DFT (PBE) predicts that Sr<sub>3</sub>Pt (No. 140) has an average volume per atom of 35.9 Å³/atom.
r²SCAN+rVV10 predicts that NiNb<sub>2</sub>S<sub>5</sub> (No. 63) has a mass density of 4.27 g/cm3, an energy above the convex hull of competing phases of 43 meV atom⁻¹, a cohesive energy E<sub>c</sub> of 5.27 eV atom⁻¹ and a Fermi-level density of states of 0.14 per eV per atom.
r²SCAN+rVV10 predicts that SiSbH (Cmc21) has a lightest principal electron mass of 0.17 m_0, a maximum directional electron effective mass of 0.72 m_0, a m*<sub>DOS</sub>,e of 0.35 m_0, a vertical energy gap from the conduction band edge to the next band up of 1.49 eV, a minimum interband spacing to the next-higher band over near-edge electron states of 1.27 eV and a hole effective mass in the lightest direction of 0.32 m_0.
r²SCAN+D4 gives lutetium oxyiodide (LuOI) (No. 129) a formation energy of -2.95 eV atom⁻¹.
r²SCAN+rVV10 predicts that Ti<sub>3</sub>PdN (No. 140) has a formation energy of -1.15 eV atom⁻¹.
r²SCAN+D4 gives AgCuI2 (I-42d) a formation energy of -0.22 eV atom⁻¹.
hybrid DFT (HSE06) predicts that BiBrF<sub>2</sub> (No. 164) has a calculated smallest direct band-gap energy E<sub>g</sub>,dir of 2.82 eV.
r²SCAN+rVV10 predicts that In<sub>2</sub>TaCl<sub>6</sub> (No. 139) has a mass density of 4.37 g/cm3, an energy above the convex hull of competing phases of 46 meV atom⁻¹ and a cohesive energy E<sub>c</sub> of 3.74 eV atom⁻¹.
Measurements on LiCa4B3N6 (Im-3m) find a volume of 12.86 Å³/atom (diffraction). hybrid DFT (HSE06) predicts that LiCa<sub>4</sub>B<sub>3</sub>N<sub>6</sub> (No. 229) has an average volume per atom of 12.7 Å³/atom.
scattering in proportion to the density of states in r²SCAN with spin-orbit coupling predicts that Li<sub>2</sub>CuTaSe<sub>4</sub> (No. 111) (temperature: 600, doping: 20) has a thermoelectric power for 10²⁰ electrons/cm³ at 600 K assuming a relaxation time inversely proportional to the density of states of -148 μV K⁻¹ and a p-type Seebeck coefficient S (10²⁰ cm⁻³, 600 K, DOS-proportional scattering) of 304 μV K⁻¹.
DFT (r2SCAN) predicts that RbCu<sub>3</sub>Br<sub>2</sub>Cl<sub>2</sub> (No. 5) has a formation energy of -0.88 eV atom⁻¹.
r²SCAN+rVV10 predicts that Zr<sub>2</sub>NbTc<sub>3</sub> (No. 164) has a calculated energy band gap of 0.00 eV.